At the r2SCAN+SOC level, Ta5C3Sb2 (space group R-3m) shows a DOS near E<sub>F</sub> (about ±0.2 eV) of 0.497 states/eV per atom.
At the DFT (LDA) level, monoclinic SSeTl<sub>4</sub> (space group C2/m) (-2.4% biaxial strain in the (010) plane, other dimensions held) shows a DOS near E<sub>F</sub> (about ±0.2 eV) of 0.122 states/eV per atom.
At the DFT-PBEsol level, TaRhGa (space group Pnma) shows a K<sub>0</sub> of 183 GPa.
Experiment gives C7H6N4S (P-1) a volume of 11.13 Å³/atom (100 K, diffraction). At the r2SCAN+rVV10 level, C7H6N4S (space group P-1) shows a cell volume per atom of 10 A^3/atom.
At the DFT-PBEsol level, hexagonal AuBi (space group P6<sub>3</sub>/mmc) (remark: doubtful) shows an average Fermi velocity of 9.772 10⁵ m/s.
At the PET-OMat-S (machine-learned potential) level, tetragonal Al<sub>6</sub>IrPtRh<sub>4</sub> (space group P4/mmm) shows an isotropic shear modulus μ (Hill approximation) of 60.81 GPa, an aggregate Young's modulus Y (VRH) of 165.1 GPa, a C<sub>11</sub> of 282.2 GPa, a C<sub>12</sub> of 121.5 GPa, a C<sub>13</sub> of 182.9 GPa and a C<sub>33</sub> of 202.3 GPa.
At the rVV10 level, monoclinic CH<sub>7</sub>N<sub>7</sub>O<sub>4</sub> (space group Pc) (+1.5% biaxial strain in the (001) plane, other dimensions held) shows an E(ε) − E(0) of 0.511 meV per atom and a mean in-plane normal stress in the tension-positive convention of 0.561 GPa.
At the r2SCAN+SOC level, monoclinic Ag<sub>3</sub>Au<sub>8</sub> (space group C2/m) (+3% biaxial strain in the (001) plane) (remark: doubtful: the k-mesh, or the interpolation on it, may be too coarse) shows a DOS near E<sub>F</sub> (about ±0.4 eV) of 0.262 states/eV per atom.
At the DFT-r2SCAN level, tetragonal LiS<sub>2</sub>TlZn (space group I-4m2) shows a formation energy of -0.9 eV/atom.
At the EAM (force field) level, tetragonal Ta<sub>5</sub>W<sub>3</sub> (space group P4/mmm) shows a cell volume per atom of 17 A^3/atom.
According to DFT-r2SCAN, orthorhombic Ag<sub>2</sub>GeNiSe<sub>4</sub> (space group Pmn2<sub>1</sub>) has a formation energy of -0.2 eV/atom.
At the DFT-r2SCAN level, PdPtB (space group Pmn21) shows a DOS near E<sub>F</sub> (about ±0.4 eV) of 0.246 states/eV per atom.
At the PET-OMat-S (machine-learned potential) level, hexagonal CdGaLa (space group P6<sub>3</sub>/mmc) shows a formation energy of -0.5 eV/atom.
At the DFT-HSE06 level, monoclinic Se<sub>7</sub>Y<sub>2</sub>Zr<sub>2</sub> (space group C2/m) shows a theoretical E<sub>gap</sub> of 1.9 eV.
At the DFT-r2SCAN level, Sc2AuAl3 (space group P3m1) shows a DOS near E<sub>F</sub> (about ±0.2 eV) of 0.463 states/eV per atom.
At the TASK level, trigonal Ag<sub>2</sub>Mg<sub>2</sub>P<sub>4</sub>Sr<sub>3</sub> (space group P-3m1) shows a conduction-band effective mass of 0.47 m_e.